DFT results

We ran PBE on LaRhSi3 (I4mm) and found that its lowest zone-centre optic mode frequency (negative when imaginary) is 124.4 1/cm.
We ran TPSS on HfTiVN$_3$ (No. 164) (P$\bar{3}$m1-ordered, unlike-pair fraction 33%) (remark: doubtful: it includes the strain energy of another functional's geometry) and found that its ΔE relative to the P3m1 configuration is -1.515 meV per atom.
When Pb$_2$HgSn$_2$Te$_5$ (No. 99) ((001) biaxial strain, ε$_∥$ = +2%, ε$_⊥$ = 0) is calculated with r²SCAN (remark: doubtful: the k-mesh, or the interpolation on it, may be too coarse), the density of states N(E) averaged over approximately E$_F$ ± 0.2 eV is 0.308 states/eV per atom, the strain-induced change in total energy is 8.360 meV per atom and the avg. in-plane stress (+ = tension) is 2.007 GPa.
We ran PBE+SOC on ScTaGa$_2$As$_2$ (No. 22) (remark: doubtful: it includes the strain energy of another functional's geometry) and found that its formation energy from the elements is -0.38 eV per atom.
We ran GFN1-xTB (tight binding) on ZrSi5N8 (Pm) (on the lattice of GeSi5N8) (remark: doubtful) and found that its CBM effective mass is 5.81 m_0.
Experiment gives HfO2 (P21/c) a volume of 11.53 Å³/atom (diffraction). We ran PBEsol on monoclinic HfO$_2$ (No. 14) and found that its volume is 11.3 Å^3/atom.
We ran PBE+D4 on MgZn4S5 (R3m) (-1.5% biaxial strain in the (0001) plane) and found that its CBM effective mass is 0.18 m_0.
We ran MACE-MPA-0 (machine-learned potential) on Na$_2$MnGeS$_4$ (No. 121) ((110) biaxial strain, ε$_∥$ = -3.6%, ε$_⊥$ = 0) and found that its strain-induced change in total energy is 14.61 meV per atom and its avg. in-plane stress (+ = tension) is -3.245 GPa.
When TaSiC2 (P63mc) is calculated with PET-OMat-S (machine-learned potential), the volume is 12.4 Å^3/atom.
We ran GFN1-xTB (tight binding) on Ga$_5$BAs$_6$ (No. 156) (+1.5% (10$\bar{1}$0) biaxial strain) and found that its volume is 22.6 Å^3/atom.
When Sc$_2$AlSb$_3$ (No. 187) is calculated with PBEsol, the formation energy from the elements is -0.55 eV per atom.
When VWS4 (P-6m2, hexagonal) (-3% biaxial strain in the (10-10) plane) is calculated with PBE+D3(BJ), the unit cell dimension c is 11.50 Å, the mass density is 6.250 g cm⁻³, the mean nearest-neighbour distance is 2.352 Å, the shortest V nearest-neighbour distance is 2.318 Å, the maximum first-shell bond length around vanadium is 2.343 Å and the lattice strain perpendicular to the (10$\bar{1}$0) planes is 0.826 %.
We ran LDA on In$_3$AsSb$_2$ (No. 8) (ordered variant in Imm2) and found that its theoretical VBM–CBM gap is 0.00 eV.
When Pb$_2$ZrNbO$_6$ (No. 123) is calculated with PBEsol, the volume is 13.7 Å^3/atom.
When EuRhSi (No. 62) is calculated with PBE+U, the largest local magnetic moment (spin contribution) is 6.720 Bohr magnetons.
Measurements on CaFeO2 (P4/mmm) find a volume of 12.69 Å³/atom (diffraction). When CaFeO2 (Cmmm) is calculated with PET-OMat-S (machine-learned potential) (remark: not the ground state), the volume is 12.6 Å^3/atom.
When MgCrB$_3$O$_7$ (No. 67) is calculated with PBE+U, the net spin moment is 0.00 μB per atom.
When Ga$_3$P$_2$As (No. 44) is calculated with PBE, the theoretical VBM–CBM gap is 0.94 eV.
We ran PET-OMat-S+D3(BJ) (machine-learned potential) on InOBr (No. 59) ([010] axis strained uniaxially by +3%) (remark: without LO-TO splitting) and found that its maximum zone-center phonon frequency (no LO-TO splitting) is 556 1/cm.
We ran PBE on Zr$_2$TiSe$_6$ (No. 164) and found that its formation energy from the elements is -0.95 eV per atom.
We ran r²SCAN on Ge$_2$Sb$_2$S$_5$ (No. 8) and found that its theoretical min. direct gap is 0.417 eV.
When CdCeRu$_2$O$_6$ (No. 155) (external pressure of 2 GPa) is calculated with PBEsol, the volume is 11.2 Å^3/atom.
When Hf2Zr2C3N (R3m) (-0.75% uniaxial strain along [0001]) is calculated with LDA, the density of states N(E) averaged over approximately E$_F$ ± 0.2 eV is 0.154 states/eV per atom.
We ran PBEsol on Ba$_2$TiVS$_6$ (No. 164) (remark: doubtful) and found that its density of states N(E) averaged over approximately E$_F$ ± 0.2 eV is 0.322 states/eV per atom.